{"compound": "orthorhombic Ba₂Mg₃In₄", "space_group": "#64", "method": "r²SCAN", "electron occupation of the 5p subshell per barium atom": 6.0, "centroid of the occupied Ba 5p PDOS (E_F = 0) [eV]": -13.96, "electron occupation of the 5s subshell per indium atom": 1.5, "centroid of the occupied In 5s PDOS (E_F = 0) [eV]": -5.21, "electron occupation of the 5p subshell per indium atom": 2.9, "centroid of the occupied In 5p PDOS (E_F = 0) [eV]": -1.91}
{"compound": "monoclinic K₃YF₇", "space_group": "#8", "method": "r²SCAN", "formation energy [eV/atom]": -3.2}
{"compound": "ZrZn2Ga3", "space_group": "Cmmm", "method": "r²SCAN", "free-carrier plasma energy without interband screening [eV]": 4.99, "minimum Drude plasma frequency over polarization directions [eV]": 4.50, "ħω of the lowest plasmon [eV]": 14.88, "solar absorptance of an opaque sample [%]": 37, "daylight transmission at 10 nm thickness [%]": 10, "hyperbolic bandwidth [eV]": 0.00}
{"compound": "MnIr2Pt", "space_group": "P4/mmm", "method": "r²SCAN", "imaginary part of the dielectric constant due to interband transitions at 0.5 eV": 188, "imaginary part of the dielectric constant due to interband transitions at 0.75 eV": 103, "imaginary part of the dielectric constant due to interband transitions at 1 eV": 66, "imaginary part of the dielectric constant due to interband transitions at 1.25 eV": 48, "imaginary part of the dielectric constant due to interband transitions at 1.5 eV": 39, "imaginary part of the dielectric constant due to interband transitions at 2 eV": 29}
{"compound": "rhombohedral K₃CeU₃Se₈", "space_group": "#166", "method": "r²SCAN+rVV10", "m(Ce) [Bohr magnetons]": 1.02, "m(U) [Bohr magnetons]": 2.46}
{"compound": "tetragonal PdCrSbO₆", "space_group": "#102", "system": "121Sb Mössbauer spectroscopy", "method": "r²SCAN", "δ_IS (Sb, rel. to InSb) [mm/s]": 7.77, "electric quadrupole interaction parameter eQV_zz for antimony [mm/s]": 2.46, "main component V_zz of the EFG tensor at Sb [×10²¹ V/m²]": -5.62, "Sb-site field-gradient asymmetry parameter": 0.86}
{"compound": "rhombohedral RbLiPb₂Cl₆", "space_group": "#146", "method": "r²SCAN shifted to the HSE06 gap+SOC", "long-wavelength refractive index": 1.93, "high-frequency relative permittivity": 3.74, "refractive index n (λ = 589 nm)": 2.02, "double refraction at long wavelengths": 0.011, "birefringence at 589 nm": 0.010, "Abbe no.": 13}
{"compound": "rhombohedral Rb₂NaYbF₆", "space_group": "#148", "method": "r²SCAN", "formation energy [eV/atom]": -3.5}
{"compound": "monoclinic HfZrTiNi₂Pd₂As₄", "space_group": "#6", "method": "r²SCAN", "average atomic basin volume of hafnium from Bader analysis [Å^3]": 13.5, "average atomic basin volume of zirconium from Bader analysis [Å^3]": 13.8, "average atomic basin volume of titanium from Bader analysis [Å^3]": 10.5, "average atomic basin volume of nickel from Bader analysis [Å^3]": 13.0, "average atomic basin volume of palladium from Bader analysis [Å^3]": 18.7, "average atomic basin volume of arsenic from Bader analysis [Å^3]": 20.7}
{"compound": "orthorhombic PaFe₂B₆", "space_group": "#71", "method": "r²SCAN", "mean Bader effective charge Q_B of Pa [e]": 1.77, "mean Bader effective charge Q_B of Fe [e]": 0.52, "mean Bader effective charge Q_B of B [e]": -0.47}
{"compound": "Sr2InRhO6", "space_group": "P21/c", "method": "r²SCAN", "main component V_zz of the EFG tensor at Sr [×10²¹ V/m²]": -5.06, "Sr-site field-gradient asymmetry parameter": 0.27, "magnitude of the Sr quadrupole coupling constant [MHz]": 37.3, "highest NQR transition frequency for Sr [MHz]": 6.18, "main component V_zz of the EFG tensor at In [×10²¹ V/m²]": 5.62, "In-site field-gradient asymmetry parameter": 0.28}
{"compound": "TiNbMn", "space_group": "Imma", "method": "r²SCAN", "free-carrier plasma frequency [eV]": 3.58, "Fermi-surface rms average of v_F [×10⁵ m/s]": 3.67, "ρλ [×10⁻¹⁶ Ω m²]": 15.4, "plasma frequency along the direction where it is lowest [eV]": 3.02, "ω_p,max [eV]": 4.41, "ρλ product along the best axis [×10⁻¹⁶ Ω m²]": 10.7}
{"compound": "trigonal ZrTiSbP", "space_group": "#164", "method": "r²SCAN", "formation energy [eV/atom]": -1.1}
{"compound": "tetragonal KIn₄I₅", "space_group": "#87", "method": "r²SCAN+rVV10", "formation energy [eV/atom]": -0.7}
{"compound": "C23H22O5", "space_group": "P1", "method": "r²SCAN+rVV10", "formation energy [eV/atom]": -0.2}
{"compound": "orthorhombic Ti₆Zn₅Ga", "space_group": "#65", "method": "r²SCAN", "main component V_zz of the EFG tensor at Ga [×10²¹ V/m²]": 0.23, "Ga-site field-gradient asymmetry parameter": 0.40, "magnitude of the Ga quadrupole coupling constant [MHz]": 0.957, "highest NQR transition frequency for Ga [MHz]": 0.491}
{"compound": "tetragonal Rb₃CuF₅", "space_group": "#127", "method": "r²SCAN+U", "magnetic polarization J [T]": 0.068}
{"compound": "triclinic Co₂Ti₃Sb(PO₄)₆", "space_group": "#1", "method": "r²SCAN+U", "rigidity modulus [GPa]": 46.0, "E-modulus [GPa]": 121, "lateral contraction ratio ν": 0.32, "crystal density [g/cc]": 3.55, "bulk modulus of elasticity [GPa]": 108, "universal anisotropy index (5G_V/G_R + K_V/K_R − 6)": 0.54}
{"compound": "orthorhombic NiRh₂Te₂", "space_group": "#72", "method": "r²SCAN", "free-carrier plasma frequency [eV]": 2.94, "Fermi-surface rms average of v_F [×10⁵ m/s]": 4.17, "ρλ [×10⁻¹⁶ Ω m²]": 26.1, "plasma frequency along the direction where it is lowest [eV]": 2.50, "ω_p,max [eV]": 3.18, "ρλ product along the best axis [×10⁻¹⁶ Ω m²]": 23.4}
{"compound": "hexagonal U₃ScSb₅", "space_group": "#193", "method": "r²SCAN+rVV10", "centroid of the occupied Sb 5s PDOS (E_F = 0) [eV]": -9.54, "electron occupation of the 5p subshell per antimony atom": 3.4, "centroid of the occupied Sb 5p PDOS (E_F = 0) [eV]": -2.85}
{"compound": "orthorhombic Ta₅NbMo₆", "space_group": "#71", "method": "r²SCAN", "imaginary part of the dielectric constant due to interband transitions at 3 eV": 20, "imaginary part of the dielectric constant due to interband transitions at 5 eV": 19}
{"compound": "PrRuSi", "space_group": "P4/nmm", "observed": "volume 20.15 Å³/atom (diffraction)", "method": "r²SCAN", "average volume per atom [Å^3/atom]": 21}
{"compound": "WMo", "space_group": "C2/m", "method": "r²SCAN", "C44 [GPa]": 126, "C55 [GPa]": 143, "C66 [GPa]": 129, "C15 [GPa]": 19.8, "C25 [GPa]": 1.0, "C35 [GPa]": -19.5}
{"compound": "hexagonal ZrCuGa", "space_group": "#194", "method": "r²SCAN", "calculated electronic band gap [eV]": 0.0}
{"compound": "monoclinic AgGe₂As₃", "space_group": "#9", "method": "r²SCAN", "ρλ along the worst axis [×10⁻¹⁶ Ω m²]": 329}
{"compound": "rhombohedral Ba₁₄Sn₃As₁₂", "space_group": "#146", "method": "r²SCAN+rVV10", "average volume per atom [Å^3/atom]": 34}
{"compound": "orthorhombic V₂IrPd", "space_group": "#59", "method": "r²SCAN", "electron occupation of the 3d subshell per vanadium atom": 3.8, "centroid of the occupied V 3d PDOS (E_F = 0) [eV]": -1.93, "electron occupation of the 5d subshell per iridium atom": 8.0, "centroid of the occupied Ir 5d PDOS (E_F = 0) [eV]": -3.39, "electron occupation of the 4d subshell per palladium atom": 9.1, "centroid of the occupied Pd 4d PDOS (E_F = 0) [eV]": -4.01}
{"compound": "tetragonal Sc₅Ru₄Cu", "space_group": "#123", "method": "r²SCAN", "free-carrier plasma frequency [eV]": 5.39, "Fermi-surface rms average of v_F [×10⁵ m/s]": 6.02, "ρλ [×10⁻¹⁶ Ω m²]": 10.8, "plasma frequency along the direction where it is lowest [eV]": 5.15, "ω_p,max [eV]": 5.84, "ρλ product along the best axis [×10⁻¹⁶ Ω m²]": 10.1}
{"compound": "monoclinic Na₂TmSbSe₄", "space_group": "#10", "method": "r²SCAN+rVV10", "electron effective mass m_e* along the b direction [m_e]": 0.18, "electron effective mass m_e* at 2° from a [m_e]": 0.35, "effective mass of electrons at an angle of 2° to the normal of the ab plane [m_e]": 0.80}
{"compound": "monoclinic La₂YZrP₄", "space_group": "#10", "method": "r²SCAN", "free-carrier plasma energy without interband screening [eV]": 3.68, "minimum Drude plasma frequency over polarization directions [eV]": 3.60, "ħω of the lowest plasmon [eV]": 0.98, "above-plasmon transparency window width [eV]": 0.14, "solar absorptance of an opaque sample [%]": 62, "daylight transmission at 10 nm thickness [%]": 37}
{"compound": "AlB2-type HoB₂", "method": "r²SCAN", "average atomic basin volume of holmium from Bader analysis [Å^3]": 13.9, "average atomic basin volume of boron from Bader analysis [Å^3]": 10.9}
{"compound": "hexagonal RuZn₂Si", "space_group": "#194", "method": "r²SCAN", "free-carrier plasma energy without interband screening [eV]": 5.38, "minimum Drude plasma frequency over polarization directions [eV]": 3.45, "ħω of the lowest plasmon [eV]": 17.81, "solar absorptance of an opaque sample [%]": 50, "daylight transmission at 10 nm thickness [%]": 28, "hyperbolic bandwidth [eV]": 0.00}